Calculated properties

compound & space group & case & experiment & functional & remark & calculated bandgap [eV] \\
\hline
Si3GeC2 & Cc, no. 9 & biaxially strained by -1.2% in the (001) plane & - & PW91 & - & 0.2 \\
zinc-blende cadmium(II) selenide & F-43m, no. 216 & - & band gap = 1.7 eV (zincblende, 300 K) & r2SCAN+rVV10 & - & 1.0 \\
IrS2 (iridium disulphide) & Pnnm, no. 58 & - & IrS2 (Pnma): optical gap = 0.9 eV (300 K, direct) & DFT (PBE) & - & 0.0 \\
RuAl2Co & Fm-3m, no. 225 & at a pressure of 5 GPa & - & AM05 & - & 0.0 \\
Ge3Si13 & Cm, no. 8 & -2% uniaxial deformation along [100] & - & DFT (PBE) & - & 0.4 \\
InS (indium(II) sulfide) & - & two-dimensional (2D) nanosheet, biaxial in-plane strain ε = +1% & - & PW91 & - & 2.0 \\
TeMoS6 & P4/mmm, no. 123 & at a pressure of 5 GPa & - & DFT (PBEsol) & - & 0.0 \\
SnGeO4 & Cmmm, no. 65 & +1.5% [100]/[001] shear strain & - & HSE06@PBE & - & 2.8 \\
AgAu2Sn & F-43m, no. 216 & lattice parameters set to AgCu2Sn values & - & DFT-LDA & - & 0.0 \\
Ni6MnS8 & Fm-3m & - & - & DFT (PBEsol) & - & 0.0 \\
InGaZnO4 & R3m & - & InGaZnO4 (R-3m): band gap = 3.27 eV (powder, optical gap) & DFT (PBE) & - & 1.4 \\
Fe5ZnO8 & F-43m, no. 216 & [110] axis strained by +2.4%, remaining dimensions unchanged & - & DFT (PBE) & - & 0.0 \\
TaNbO5 & Pmm2, no. 25 & -2% uniaxial deformation along [001] & - & HSE06@PBE & - & 3.7 \\
SnGe3O8 & Immm, no. 71 & - & - & HSE06@PBE & - & 3.0 \\
TiO2 & P3121 & - & TiO2 (anatase, I41/amd): band gap = 3.2 eV & DFT (PBE) & - & 3.4 \\
Sn3PbSeS3 & Pm-3m, no. 221 & - & - & r2SCAN meta-GGA & - & 0.0 \\
SnSi7 & P3m1, no. 156 & (0001)-plane biaxial strain: +2%, cell clamped out of plane & - & GFN1-xTB (tight binding) & - & 0.1 \\
Ag2TaNbO6 & R3 & +0.8% biaxial strain in the (11-20) plane & - & r2SCAN meta-GGA & - & 2.3 \\
Ge3Si & P-4m2, no. 115 & -0.75% uniaxial deformation along [100] & - & GFN1-xTB (tight binding) & doubtful: the gap is so narrow that the bands may be crossed or inverted & 0.1 \\
AlN (aluminium nitride) & P63/mmc, no. 194 & - & AlN (wurtzite, P63mc): band gap = 6.2 eV (300 K, direct) & HSE06 hybrid DFT & - & 2.9 \\
cubic caesium lead bromide & - & at a pressure of 1 GPa & - & HSE06 hybrid DFT & - & 2.2 \\
Pt3PdGe2Si2 & Pm, no. 6 & biaxially strained by -0.75% in the (010) plane & - & DFT-LDA & - & 0.0 \\
Sc2TaVO8 & I-4, no. 82 & (001)-plane biaxial strain: -3%, cell clamped out of plane & - & DFT (PBEsol) & - & 2.4 \\
HfSiC2 & P63mc, no. 186 & - & - & GW (G0W0 from PBE) & - & 1.4 \\